First-principles data

Compound; Space group; System; Theory; Remark; Result; experimental value
Hg4SSeTe2; R3m; lattice parameters set to Cd4SSeTe2 values; rMS-RPBEl; -; DOS near EF (about ±0.2 eV) 0.055 states/eV per atom; -
MgLa2Y; P4mm; (001) biaxial strain, ε = -1.6%; r²SCAN; without LO-TO splitting; maximum zone-center phonon frequency (no LO-TO splitting) 203 cm-1; -
YCuTe2; P-3m1; -; WC; -; softest optical mode frequency at q = 0 (negative if unstable) 69.60 cm-1; -
zinc-blende cadmium sulphide; -; uniaxial strain ∥ [111]: +0.75%; QSGW; -; calculated direct band gap 2.615 eV; unstrained CdS (sphalerite, F-43m): band gap = 2.42 eV (298 K)
Pb4CdTeSe4; I4/m; -; HSE; -; CBM effective mass 0.20 m_0; -
Lu2AlGaN4; C2/m; lattice parameters set to Sc2AlGaN4 values; r²SCAN; -; "avg. NN distance rNN 2.110 Å; mean distance between the lutetium site and the 6 closest atoms 2.239 Å"; -
Bi2Se2IBr; Pm; uniaxial strain ∥ [001]: +0.8%; MACE-MPA-0+D3(BJ) (machine-learned potential); -; "strain energy per atom 0.196 meV/atom; uniaxial stress (+ tensile, − compressive) 0.244 GPa"; -
BeZn2S3; Imm2; at 3 GPa; HSE; -; calculated direct band gap 4.222 eV; -
NiCu2; I4/mmm; -0.8% uniaxial strain along [110]; optPBE-vdW; -; V/N 11.7 A^3/atom; -
2H-silicon carbide; P6_3mc; -; EDIP (force field); -; V/N 10.4 A^3/atom; volume = 10.34 Å³/atom (diffraction)
Ir2CuZn5; I4/mmm; lattice parameters set to Ni2CuZn5 values; SG4; -; calculated bandgap 0.00 eV; -
In2Ge2ScGaSe6; C2; -; HSE; doubtful; calculated bandgap 0.37 eV; -